Se_Mo× (next to 3 S and 3 Se) in ordered MoS1.5Se0.5 [P3m1] (24-atom host supercell, chemical potentials taken from the elemental phases) was studied in r2SCAN+D3(BJ)-ATM, where its energy of formation equals 6.33 eV.
A 2D form of BiSbTe3 [R3m] (layer number N = 1) was studied in r2SCAN+D3(BJ), where its cleavage energy E_cl equals 0.33 J/m^2.
The (001) surface of Ni3Al4 [C2/m] (4.5 Å film) was studied in vdW-DF-cx, where its mean density of states in a window of roughly ±0.2 eV centred on E_F equals 0.587 states/eV per atom.
Within PET-OMat-S+D3(BJ) (machine-learned potential), a 2D form of ordered Hf0.5Ti0.5S2 [C2/c] (number of layers: 2) is found to have a cleavage energy E_cl of 0.47 J/m^2.
Experiment gives CdTe (F-43m) a static permittivity of 10.4 (single crystal, 293 K, polished on pitch, infrared reflectivity). Within PBEsol, wurtzite CdTe (remark: doubtful) is found to have a static dielectric constant of 11.7.
Within PBEsol, La3Ag3AuSn4 [Cm] is found to have a ΔE_f of -0.68 eV/atom.
SrCdF4 [P4/mmm] was studied in r²SCAN (remark: doubtful), where its hole effective mass (harmonic mean over directions) equals 1.958 m_0.
A 2D form of Cu2WS2Se2 [Fmm2] (number of layers: 2) was studied in PBE+D3(BJ), where its average distance from each atom to its closest neighbor equals 2.298 Å, its geometric thickness (center to center of the outermost atoms) equals 7.867 Å and its average spacing between neighboring layers equals 5.128 Å.
Va_Pd× in Fe4CoPdNi2 [Amm2] (32-atom supercell) was studied in PBEsol, where its mean outward NN displacement Δr around the defect equals -0.083 Å and its maximum host-atom displacement Δr_max equals 0.198 Å.
ordered Ge0.4Si0.6 [Imm2] was studied in LDA, where its theoretical width of the largest electronic gap close to E_F equals 0.304 eV and its theoretical E_LUMO − E_HOMO equals 0.304 eV.
Within SevenNet-0 (machine-learned potential), Hf2TaC3 [I4/mmm] is found to have a ΔE_f of -0.91 eV/atom.
Within rev-vdW-DF2, the ordered AlP0.2As0.8(11-20) surface [R3m] (slab thickness = 8.0 Å) is found to have an ionisation energy of 5.60 eV.
Within PBE, a neutral Al vacancy (next to 6 Al and 6 Nb) in TiNb3Al2C2 [P3m1] (32-atom cell) is found to have a mean outward NN displacement Δr around the defect of -0.015 Å and a maximum host-atom displacement Δr_max of 0.078 Å.
A 2D form of PbBrI [P3m1] (number of layers: 2) was studied in rev-vdW-DF2, where its theoretical lowest direct bandgap equals 2.543 eV.
the SnGeSSe(11-20) surface [R3m] (slab thickness = 4.0 Å) was studied in HSE06@PBE, where its ionisation energy equals 5.22 eV.
Va_W× in WB [C2/c] (32-atom simulation cell, W-rich chemical potentials) was studied in r2SCAN+rVV10 (remark: doubtful: it includes the strain energy of another functional's geometry), where its energy of formation equals 1.63 eV.
ordered Si0.5Ge0.2Sn0.3 [Cm] was studied in r²SCAN (remark: doubtful: it includes the strain energy of another functional's geometry), where its ΔE_f equals 0.12 eV/atom.
Pd4ZnAl [Pmn21] was studied in PBEsol, where its mean density of states in a window of roughly ±0.4 eV centred on E_F equals 0.337 states/eV per atom, its Voigt–Reuss–Hill shear modulus equals 56.34 GPa and its E_VRH equals 153.1 GPa.
Within PBEsol, the PbSnSe2(1 0 0) surface [P4/nmm] (slab thickness = 4.3 Å) is found to have a surface energy γ of 0.29 J/m^2.
Within PBEsol, As_Ge in Si4C3Ge [Amm2] (1 in every 4 substituted) is found to have a mean density of states in a window of roughly ±0.4 eV centred on E_F of 0.099 states/eV per atom.
Within MACE-MPA-0 (machine-learned potential), Al substituting for Si (site 3 of 3) in Sn2Si5Ge7 [Cm] (1 in 10) is found to have a substitutional energy of 0.09 eV.
Within PBEsol, Va_Ta× in Li2TaNbO6 [R3] (40-atom supercell) is found to have a mean outward NN displacement Δr around the defect of 0.301 Å and a maximum host-atom displacement Δr_max of 0.635 Å.
MoO3 [P4/nmm] was studied in PBE, where its maximum phonon frequency at Γ (simulation cell) equals 959.5 cm-1.
CoPdGe2 [P2_1] was studied in MACE-MPA-0 (machine-learned potential), where its lowest zone-center optical phonon frequency (negative if imaginary) equals 70.54 cm-1.
PtPdGeSi [P2_1/m] was studied in r²SCAN, where its mean density of states in a window of roughly ±0.2 eV centred on E_F equals 0.269 states/eV per atom.
Within PBEsol, SrPbF4 [R-3m] is found to have a compression modulus of 75 GPa.
Measurements on SnO2 (tetragonal, P42/mnm) find a formation enthalpy of -580.7 kJ/mol (298 K). Within r²SCAN, SnO2 [P6_422] is found to have a ΔE_f of -1.39 eV/atom.
Within GFN1-xTB (tight binding), ordered In0.875Al0.125N [P-42m] is found to have a second-order elastic constant C44 of 39.07 GPa, a Poisson's ratio (Voigt–Reuss–Hill average) of 0.318 and an empirically estimated Vickers hardness of 4.944 GPa.
In the lab, TiO2 (P42/mnm) shows a volume of 10.40 Å³/atom (diffraction). Within SevenNet-l3i5+D3(BJ) (machine-learned potential), TiO2 [P6_222] is found to have a cell volume per atom of 19.9 A^3/atom.
Within r²SCAN, a thin film exposing the (100) face of CsNa2BO3 (thickness ≈ 9 Å, Se substituted for the outermost O) is found to have an ionisation energy of 3.52 eV.
Within PBE, the ordered Ta0.5Nb0.5N(11-20) surface [P-6m2] (slab thickness = 7.4 Å) is found to have a surface energy γ of 2.50 J/m^2.
Within PBEsol, the GeSi2C2Sn(1 0 0) surface [Imm2] (slab thickness = 7.8 Å) is found to have a surface energy γ of 1.71 J/m^2.